DFT results

Calculations on tetragonal FeTa₂Ga₂ in P4/mbm with rSCAN yield a density of states within about 0.2 eV of the Fermi energy of 0.435 states/eV per atom, a spin polarisation of the electronic states near the Fermi level of -5.18 % and a largest on-site spin moment of 2.653 μB. As measured, BaAg2GeSe4 (I222) has a volume of 26.44 Å³/atom (diffraction). Calculations on tetragonal BaAg₂GeSe₄ in I4̄2m with mBEEF yield a volume of 27.6 A^3/atom. Calculations on rhombohedral Cd₃HgZn₄S₈ in R3m with TM (remark: doubtful: it includes the strain energy of another functional's geometry) yield an enthalpy of formation of -0.59 eV atom⁻¹. Calculations on cubic TiCo₄Pt in F4̄3m (-1.5% (111) biaxial strain) with GGA-PBEsol yield a density of states within about 0.2 eV of the Fermi energy of 1.498 states/eV per atom, a spin polarisation of the electronic states near the Fermi level of -68.22 %, a largest on-site spin moment of 1.414 μB, a magnetocrystalline anisotropy energy (MAE, easy axis positive) of 0.089 meV atom⁻¹, a MAE per unit volume (positive for easy-axis anisotropy) of 1.217 MJ/m³ and an orbital moment of the most magnetic element of 0.049 μB. With LDA, we obtain for tetragonal Fe₇Si in I4/mmm (remark: without LO-TO splitting) a highest Γ-point phonon frequency of 367 cm^-1. With MACE-MPA-0 (machine-learned potential), we obtain for Nb2V2Cr6CoNi in P2/m a compression modulus of 187 GPa. With rev-vdW-DF2, we obtain for monoclinic Se in C2/m an average Fermi velocity of 5.515 10⁵ m/s and a relative total energy (P3221 phase taken as zero) of 103.0 meV atom⁻¹. With r²SCAN, we obtain for cubic Mo₄GaTe₄Se₄ in F4̄3m (-1.5% (001) biaxial strain) a density of states within about 0.4 eV of the Fermi energy of 0.473 states/eV per atom, a spin polarisation of the electronic states near the Fermi level of -25.63 % and a largest on-site spin moment of 0.225 μB. With rev-vdW-DF2, we obtain for skippenite (Bi₂Se₂Te) in R3̄m (+3.6% [0001] uniaxial strain) a strong-absorption onset (α = 10 μm⁻¹) of 1.201 eV, a spectral reflectance at 589 nm of 64.71 %, a refractive index n (λ = 589 nm) of 5.502, an extinction coefficient at 589 nm of 4.481, a refractive index n (λ = 193 nm) of 1.097 and an extinction coefficient at 193 nm of 1.122. With AM05, we obtain for HfMnIr2 in Fm-3m a density of states within about 0.2 eV of the Fermi energy of 0.250 states/eV per atom, an average Fermi velocity of 4.195 10⁵ m/s, a spin polarisation of the electronic states near the Fermi level of -36.21 % and a largest on-site spin moment of 3.741 μB. With r²SCAN, we obtain for monoclinic Cu₂AgSn₆ in C2/m an enthalpy of formation of 0.16 eV atom⁻¹. Calculations on V2W3Sn in Cmmm with r²SCAN yield a volume of 15.7 A^3/atom. Calculations on rhombohedral In₂Cu₃ in R3̄m with HSE12s yield a theoretical band gap E_g of 0.00 eV. Calculations on trigonal Co₃FeNi₂ in P3m1 with GGA-PBEsol yield a magnetic moment per atom of 1.40 μB/atom. With r²SCAN, we obtain for a sheet of Pb₂SSe (isotropic in-plane strain of +0.8%) an elastic strain energy of 1.094 meV atom⁻¹ and a mean in-plane 2D stress (positive = tensile) of 0.494 N/m. Calculations on monoclinic C₇H₅N in Pc with TASK yield a theoretical smallest direct gap of 4.327 eV. Calculations on cubic YbPt in Pm3̄m (-1.2% (111) biaxial strain) with MGGAC yield a density of states within about 0.2 eV of the Fermi energy of 0.283 states/eV per atom and an average Fermi velocity of 3.464 10⁵ m/s. In the lab, La3Se4 (I-43d) shows a formation enthalpy of -1340 kJ/mol (298 K). With optB88-vdW, we obtain for rhombohedral La₃Se₄ in R3̄m an enthalpy of formation of -1.98 eV atom⁻¹. Calculations on trigonal Yb₂H₃Br in P3̄m1 with HSE06 (remark: 4f levels left out) yield a theoretical band gap E_g of 2.48 eV. Calculations on trigonal KNiRhCl₆ in P3̄1c with GGA-PBEsol yield an enthalpy of formation of -0.98 eV atom⁻¹. Calculations on Pb2BeSTe2 in I4/mmm (at 4.5 GPa) with HSE06 yield a theoretical band gap E_g of 1.00 eV. With GGA-PBEsol, we obtain for Mn5CuGa4 in P4/mmm a density of states within about 0.2 eV of the Fermi energy of 0.795 states/eV per atom, a spin polarisation of the electronic states near the Fermi level of -52.56 % and a largest on-site spin moment of 2.602 μB. With PBEsol+D3(BJ), we obtain for cubic Ag₃SO₄F in P4̄3m a CBM effective mass of 0.43 m0. With GGA-PBEsol, we obtain for cubic Ba₄AsS₃ in Pm3̄m a density of states within about 0.2 eV of the Fermi energy of 0.515 states/eV per atom.